With DFT (PBE), we obtain for zinc-blende InSb [F-43m] a volume of 36.5 Å³/atom. As measured, InSb (F-43m) has a volume of 33.98 Å³/atom (diffraction).

Calculations on orthorhombic Hf₂ZrSiO₈ [#38] with DFT (PBEsol) yield a volume of 10.7 Å³/atom.